[WC] Rh2Ta (#65): electronic density of states near the Fermi level (within about 0.2 eV) = 0.502 states/eV per atom
[LAK] Ca2SnO4 (Pbam), +3% biaxial strain in the (010) plane, other dimensions held: theoretical energy gap = 3.13 eV; vs experimental value: unstrained Ca2SnO4 (Pbam): band gap = 5.05 eV
[PET-MAD-S 1.6 (machine-learned potential)] Zn3SSeTe (Imm2), -3% uniaxial strain along [010]: volume per atom = 23.1 Å³/atom
[optPBE-vdW] MnCo5Al6 (Cmmm) (remark: doubtful: it includes the strain energy of another functional's geometry): formation enthalpy = -0.53 eV atom⁻¹
[HSE06 hybrid DFT] Co4Sc5Si (#123): theoretical energy gap = 0.00 eV
[PBEsol+DMFT] Sn2ZnTi5 (#139): largest long-lived d-shell local moment in the paramagnetic state = 0.261 μB, instantaneous d-shell moment (maximum over sites) = 1.708 μB, quasiparticle mass enhancement = 1.257
[DFT (PBEsol)] LaCu2O4 (I41/a) (remark: without LO-TO splitting): highest Γ-point phonon frequency = 604 cm^-1
[HSE06 hybrid DFT] CuSrSCl (#129): formation enthalpy = -1.51 eV atom⁻¹
[DFT (PBEsol)] Cu2Pd3Mg (#164): electronic density of states near the Fermi level (within about 0.2 eV) = 0.217 states/eV per atom, Hill shear modulus = 53.23 GPa, polycrystalline Young's modulus (Hill) = 143.2 GPa, elastic stiffness constant C11 = 260.6 GPa, elastic stiffness constant C12 = 115.7 GPa, elastic stiffness constant C13 = 91.97 GPa
[HSE06 hybrid DFT] TiCdSi2O7 (#5), lattice parameters set to CdZrSi2O7 values: theoretical energy gap = 4.23 eV
[r2SCAN meta-GGA] La4SeS3O4 (Cm), at 2 GPa: lattice parameter along the a axis = 5.943 angstrom, b-axis length = 13.22 angstrom, c = 5.939 angstrom, density = 5.655 g cm⁻³, mean distance to the closest neighbouring atom = 2.302 angstrom, shortest Se–neighbor distance in the first coordination shell = 2.225 angstrom
[rVV10] C6H4BCl3N2Se (C2/m), at 3 GPa: me* = 2.32 m₀
[r2SCAN+D3(BJ)] LaInSe3 (R3m): volume per atom = 31.1 Å³/atom
[MACE-MPA-0 (machine-learned potential)] AlCuNi (#74), under 3 GPa pressure: volume per atom = 12.5 Å³/atom
[WC] inverse Heusler CoMn2Si (#216): theoretical energy gap = 0.00 eV
[DFT (PBEsol)] C4H12Cl2CoN20 (#104), under 4 GPa pressure: me* = 1.13 m₀
[r2SCAN meta-GGA] YIn2AlN4 (I4/mmm): theoretical energy gap = 0.70 eV
[PET-MAD-S 1.6 (machine-learned potential)] ordered MgHf0.5Zr0.5RhGa (#115), 67% unlike-species pairs, P-4m2 ordering: energy relative to the P-4m2 ordering with 100% unlike pairs = 41.83 meV/atom
[PET-MAD-S 1.6 (machine-learned potential)] CdH2F4 (Fddd): bulk modulus = 71 GPa
[SevenNet-0+D3(BJ) (machine-learned potential)] C4H5N3O5 (#2): volume per atom = 10.1 Å³/atom; vs experimental value: volume = 9.84 Å³/atom (170 K, diffraction)
[PET-OMat-S (machine-learned potential)] Cs4AuH3 (Fmmm), Fmmm order: volume per atom = 38.4 Å³/atom
[DD-r2SCANH] K4Au2PBi (#38), -2% [100] uniaxial strain: theoretical smallest valence-to-conduction band gap at the same k-point = 1.886 eV
[r2SCAN meta-GGA] Cr3La2Si (#194), lattice parameters set to U2Cr3Si values: mean distance to the closest neighbouring atom = 2.630 angstrom, mean distance between the lanthanum site and the 16 closest atoms = 2.981 angstrom
[r2SCAN meta-GGA] LiSeAsS (#8), (100) biaxial strain, ε = -0.5% (remark: doubtful): directional harmonic mean hole mass ⟨1/mh*⟩⁻¹ = 0.098 m₀